{"formula": "NiPtGe4", "sg": "P2_12_12", "xc": "rMS-RPBEl", "computed band gap [eV]": 0.00}
{"formula": "Ag2CdSiTe4", "sg": "Ama2", "xc": "DFT-PBEsol", "remark": "doubtful: it relaxed to a cell whose proportions differ from the given one's by over 8%", "volume [Å³ per atom]": 30.7}
{"formula": "VNi2Si2", "sg": "I4/mmm", "xc": "TM", "density of states within about 0.2 eV of the Fermi level [states/eV per atom]": 0.347, "spin polarisation near the Fermi level [%]": -51.38, "largest spin moment on one atom [μB]": 0.858}
{"formula": "Pb3CdSSe3", "sg": "Imm2", "case": "uniaxial strain ∥ [100]: +2%, transverse dimensions constant", "xc": "DFT-HSE06", "computed band gap [eV]": 1.43}
{"formula": "LuBiO4", "sg": "P2_1/c", "case": "ε_[001] = -1%, uniaxial", "xc": "PET-MAD-S 1.6 (machine-learned potential)", "energy relative to the unstrained cell [meV/atom]": 0.790, "uniaxial stress, positive in tension [GPa]": -1.978}
{"formula": "MnGa2SbO8", "sg": "Cmmm", "case": "pressure: 10 GPa", "xc": "DFT-PBEsol", "density of states within about 0.4 eV of the Fermi level [states/eV per atom]": 0.227, "spin polarisation near the Fermi level [%]": 77.97, "largest spin moment on one atom [μB]": 1.885}
{"formula": "Co3Pt2Cu", "sg": "C2/m", "xc": "SCAN+rVV10", "density of states within about 0.2 eV of the Fermi level [states/eV per atom]": 0.626, "spin polarisation near the Fermi level [%]": -52.34, "largest spin moment on one atom [μB]": 2.052}
{"formula": "Sc3Ir2Ag3", "sg": "P-62m", "xc": "DFT-PBEsol", "elastic constant C33 [GPa]": 150.7, "elastic constant C44 [GPa]": 50.53, "Poisson's ratio (Hill average)": 0.328, "longitudinal speed of sound in a polycrystal [km/s]": 4.311, "transverse speed of sound in a polycrystal [km/s]": 2.182, "elastic Debye temperature [K]": 278.6}
{"formula": "TiAu2", "sg": "I4/mmm", "xc": "AM05", "mean Fermi velocity [10⁵ m/s]": 1.759}
{"formula": "double perovskite strontium nickel tungstate", "sg": "I4/m", "case": "uniaxial strain ∥ [001]: +2%, transverse dimensions constant", "xc": "mBJ", "remark": "doubtful", "mean electron effective mass [electron masses]": 1.97}
{"formula": "Ba2TiSnS6", "sg": "P4mm", "xc": "DFT (LDA)", "remark": "doubtful: it relaxed to a cell whose proportions differ from the given one's by over 8%", "formation energy [eV per atom]": -1.55}
{"formula": "violet tungsten oxide", "sg": "P2/m", "case": "+1.5% biaxial (001) strain at constant perpendicular cell length", "xc": "BLYP", "density of states within about 0.4 eV of the Fermi level [states/eV per atom]": 0.191}
{"formula": "Cs2SeS2", "sg": "Cmc21", "case": "-3% uniaxial strain along [001], other dimensions held", "xc": "DFT-PBEsol", "hole mass (harmonic mean over directions) [m_e]": 2.079, "energy relative to the unstrained cell [meV/atom]": 2.383, "uniaxial stress, positive in tension [GPa]": -0.734}
{"formula": "CaAg2AlSe4", "sg": "I222", "xc": "PET-OMat-S (machine-learned potential)", "shear modulus (Hill average) [GPa]": 14.09, "Young's modulus (Hill average) [GPa]": 38.25, "Poisson's ratio (Hill average)": 0.358, "longitudinal speed of sound in a polycrystal [km/s]": 3.526, "transverse speed of sound in a polycrystal [km/s]": 1.660, "elastic Debye temperature [K]": 192.0}
{"formula": "BaB2O3F2", "sg": "P31m", "xc": "RPA@r2SCAN", "formation energy [eV per atom]": -3.19}
{"formula": "HfVMo2N4", "sg": "P3m1", "case": "+1% biaxial strain in the (0001) plane", "xc": "PBEsol+DMFT", "largest lasting moment of a d shell in the paramagnet [μB]": 0.607, "largest instantaneous moment of a d shell [μB]": 1.827, "mass enhancement of the quasiparticles": 1.534}
{"formula": "dicobalt boride", "sg": "I4/mcm", "case": "in the ferromagnetic phase", "xc": "DFT-PBEsol", "volume [Å³ per atom]": 8.4, "experiment": "Co2B (I4/mcm): volume = 8.85 Å³/atom (diffraction)"}
{"formula": "Nb2WSi3C6", "sg": "P3m1", "xc": "DFT-PBEsol", "reflectance at 589 nm [%]": 31.60, "refractive index at 589 nm": 2.955, "extinction coefficient at 589 nm": 1.280, "refractive index at 193 nm": 2.480, "extinction coefficient at 193 nm": 2.213}
{"formula": "Ta5Mo", "sg": "Cmmm", "xc": "DFT (LDA)", "density of states within about 0.2 eV of the Fermi level [states/eV per atom]": 1.149}
{"formula": "beta-CuCNS", "sg": "R3m", "case": "+0.8% uniaxial strain along [11-20]", "xc": "GLLB-SC", "hole mass (harmonic mean over directions) [m_e]": 0.728}
{"formula": "stannite Ag2ZnSiSe4", "sg": "I-42m", "case": "-1.5% biaxial strain in the (001) plane", "xc": "SCAN", "computed smallest direct gap [eV]": 0.878}
{"formula": "ScAl2Ga6", "sg": "P6/mmm", "xc": "DFT-r2SCAN", "formation energy [eV per atom]": -0.07}
{"formula": "Zn7Cu", "sg": "Fmmm", "xc": "DFT (LDA)", "remark": "doubtful: it relaxed to a cell whose proportions differ from the given one's by over 8%", "volume [Å³ per atom]": 12.5}
{"formula": "MoO3", "sg": "Cc", "xc": "TPSS", "remark": "doubtful", "computed smallest direct gap [eV]": 2.156, "experiment": "MoO3 (orthorhombic alpha-MoO3, Pnma): smallest direct gap = 3.2 eV (nanostructure, diffuse reflectance spectroscopy)"}
{"formula": "Fe5Al4Ge", "sg": "P4/mmm", "xc": "LDA+SOC", "net magnetic moment [μB per atom]": 0.22}
{"formula": "Zn2Cd2SSeTe2", "sg": "Amm2", "case": "(001) biaxial strain, ε = -2.4%", "xc": "DFT-PBEsol", "longest distance from S to its first shell of neighbours [Å]": 2.540, "strain normal to the (001) plane [%]": 3.029}
{"formula": "C3H6Cl6Si3", "sg": "P-1", "case": "pressure: 1 GPa", "xc": "DD-RSH-CAM", "computed band gap [eV]": 8.49}
{"formula": "CaLi4As2", "sg": "R-3m", "xc": "DFT-HSE06", "volume [Å³ per atom]": 17.8}
{"formula": "WMn2InB4", "sg": "Pmmm", "xc": "DFT-PBEsol", "volume [Å³ per atom]": 9.8}
{"formula": "C8H4N2", "sg": "P2_1/c", "xc": "PET-MAD-S 1.6 (machine-learned potential)", "remark": "doubtful: it includes the strain energy of another functional's geometry", "formation energy [eV per atom]": 0.12}
{"formula": "Sc2CrMnCSi2", "sg": "Cm", "case": "Cm-ordered, unlike-pair fraction 33%", "xc": "MACE-MPA-0 (machine-learned potential)", "formation energy [eV per atom]": -0.62}
{"formula": "NbSi7C8", "sg": "P3m1", "xc": "DFT-r2SCAN", "volume [Å³ per atom]": 10.8}